First-principles data

PET-OMat-S (machine-learned potential) gives InGaAlP3 (space group P3m1) (keeping the InGaAlAs3 lattice) a C44 of 33.24 GPa, a νH of 0.138, a longitudinal wave velocity of the polycrystalline aggregate of 5.125 km/s, a transverse sound velocity vt of the polycrystalline aggregate of 3.321 km/s and a Debye characteristic temperature from elastic data of 368.1 K.
GGA-PBEsol gives ordered InP0.6Sb0.4 (space group I-4m2) a C44 of 32.59 GPa, a νH of 0.298, an empirically estimated Vickers hardness of 3.876 GPa, a longitudinal wave velocity of the polycrystalline aggregate of 4.125 km/s, a transverse sound velocity vt of the polycrystalline aggregate of 2.212 km/s and a Debye characteristic temperature from elastic data of 239.9 K.
PET-MAD-S 1.6 (machine-learned potential) gives Cd2Hg5Se7 (space group R3m) a C44 of 11.18 GPa, a νH of 0.372, a longitudinal wave velocity of the polycrystalline aggregate of 2.995 km/s, a transverse sound velocity vt of the polycrystalline aggregate of 1.354 km/s and a Debye characteristic temperature from elastic data of 147.0 K.
GGA-PBE predicts that In2SbAs (space group P-4m2) has a C44 of 27.86 GPa, a νH of 0.280, an empirically estimated Vickers hardness of 3.265 GPa, a longitudinal wave velocity of the polycrystalline aggregate of 3.632 km/s, a transverse sound velocity vt of the polycrystalline aggregate of 2.008 km/s and a Debye characteristic temperature from elastic data of 207.7 K.
SevenNet-l3i5 (machine-learned potential) predicts that RbLaZr2S6 (space group P4/mmm) has a C44 of 20.36 GPa, a νH of 0.323, a longitudinal wave velocity of the polycrystalline aggregate of 5.423 km/s, a transverse sound velocity vt of the polycrystalline aggregate of 2.772 km/s and a Debye characteristic temperature from elastic data of 315.5 K.
EAM (force field) predicts that Fe2Co5Ni (space group P4/mmm) has a C44 of 104.3 GPa, a νH of 0.350, a longitudinal wave velocity of the polycrystalline aggregate of 5.205 km/s, a transverse sound velocity vt of the polycrystalline aggregate of 2.498 km/s and a Debye characteristic temperature from elastic data of 373.6 K.
PET-OMat-S (machine-learned potential) predicts that ordered Ga0.5Al0.5Bi (space group P3m1) has a C44 of 16.67 GPa, a νH of 0.267, a longitudinal wave velocity of the polycrystalline aggregate of 3.133 km/s, a transverse sound velocity vt of the polycrystalline aggregate of 1.766 km/s and a Debye characteristic temperature from elastic data of 180.9 K.
MACE-MPA-0 (machine-learned potential) gives IrCo2Ni (space group P3m1) a C44 of 83.06 GPa, a νH of 0.306, a longitudinal wave velocity of the polycrystalline aggregate of 5.523 km/s, a transverse sound velocity vt of the polycrystalline aggregate of 2.919 km/s and a Debye characteristic temperature from elastic data of 423.0 K.
rigid-ion Morse (force field) gives ilmenite-type ZnSnO3 a C44 of 40.33 GPa.
LDA predicts that rocksalt CdTe has a C44 of 17.23 GPa, a νH of 0.330, a longitudinal wave velocity of the polycrystalline aggregate of 3.528 km/s, a transverse sound velocity vt of the polycrystalline aggregate of 1.776 km/s and a Debye characteristic temperature from elastic data of 199.4 K. Measurements on CdTe (F-43m) find a Poisson's ratio of 0.4 and a Debye temperature of 160 K (calorimetric, limit T to 0 K). Measurements on CdTe (zincblende, F-43m) find a longitudinal speed of sound of 3.35 km/s and a transverse speed of sound of 1.7 km/s (300 K).
PET-OMAD-S (machine-learned potential) predicts that ordered Ba0.5Sr0.5Mo0.5W0.5O4 (space group I-4) has a C44 of 28.21 GPa, a νH of 0.313, a longitudinal wave velocity of the polycrystalline aggregate of 4.214 km/s, a transverse sound velocity vt of the polycrystalline aggregate of 2.200 km/s and a Debye characteristic temperature from elastic data of 294.2 K.
GGA-PBEsol predicts that half-Heusler HfNiSi has a C44 of 93.62 GPa, a νH of 0.264, a longitudinal wave velocity of the polycrystalline aggregate of 5.602 km/s, a transverse sound velocity vt of the polycrystalline aggregate of 3.172 km/s and a Debye characteristic temperature from elastic data of 419.3 K.
MACE-MPA-0 (machine-learned potential) gives BaAgBi (space group P6_3/mmc) a C44 of 19.26 GPa, a νH of 0.227, a longitudinal wave velocity of the polycrystalline aggregate of 2.723 km/s, a transverse sound velocity vt of the polycrystalline aggregate of 1.619 km/s and a Debye characteristic temperature from elastic data of 165.3 K. When it is measured, the Debye temperature is 173 K (single crystal, calorimetric, low-temperature Cp/T fit with T^3 and T^5 terms).
rev-vdW-DF2 predicts that B2 ScCu (space group Pm-3m) has a C44 of 50.28 GPa, a νH of 0.307, a longitudinal wave velocity of the polycrystalline aggregate of 5.303 km/s, a transverse sound velocity vt of the polycrystalline aggregate of 2.797 km/s and a Debye characteristic temperature from elastic data of 362.4 K.
PET-MAD-S 1.6 (machine-learned potential) predicts that TaNbN (space group P4/nmm) has a C44 of 107.6 GPa.
PET-MAD-S 1.6 (machine-learned potential) predicts that ordered Mg3As1.5P0.5 (space group R-3m) has a C44 of 40.04 GPa.
PET-OMat-S (machine-learned potential) predicts that RuCu3 (space group P4/mmm) has a C44 of 90.01 GPa, a νH of 0.360, a longitudinal wave velocity of the polycrystalline aggregate of 4.999 km/s, a transverse sound velocity vt of the polycrystalline aggregate of 2.337 km/s and a Debye characteristic temperature from elastic data of 338.2 K.
SevenNet-0 (machine-learned potential) gives CdNaO2 (space group P4/mmm) a C44 of 29.59 GPa, a νH of 0.287, a longitudinal wave velocity of the polycrystalline aggregate of 4.761 km/s, a transverse sound velocity vt of the polycrystalline aggregate of 2.603 km/s and a Debye characteristic temperature from elastic data of 367.9 K.
GGA-PBEsol predicts that Al has a C44 of 38.81 GPa. In the lab, it shows a C44 of 28.5 GPa (single crystal, 293 K, ultrasonic).
PET-OMat-S (machine-learned potential) predicts that Cr2Nb2C3Si (space group P3m1) has a C44 of 137.1 GPa, a νH of 0.274, a longitudinal wave velocity of the polycrystalline aggregate of 7.410 km/s, a transverse sound velocity vt of the polycrystalline aggregate of 4.133 km/s and a Debye characteristic temperature from elastic data of 611.0 K.
SevenNet-l3i5 (machine-learned potential) predicts that Hf2Nb2TiC5 (space group R3m) has a C44 of 188.1 GPa, a νH of 0.233, a longitudinal wave velocity of the polycrystalline aggregate of 7.214 km/s, a transverse sound velocity vt of the polycrystalline aggregate of 4.256 km/s and a Debye characteristic temperature from elastic data of 620.0 K.
PET-OMat-S (machine-learned potential) gives SrSn2Si2 (space group P-3m1) a C44 of 31.85 GPa.
PET-OMAD-S (machine-learned potential) predicts that ordered Ta0.5Nb0.5C (space group P4/mmm) has a C44 of 100.3 GPa, a νH of 0.289, a longitudinal wave velocity of the polycrystalline aggregate of 6.525 km/s, a transverse sound velocity vt of the polycrystalline aggregate of 3.556 km/s and a Debye characteristic temperature from elastic data of 531.3 K.
rVV10 gives Bi5AsSe3Te3 (space group P3m1) a C44 of 26.64 GPa and a νH of 0.264.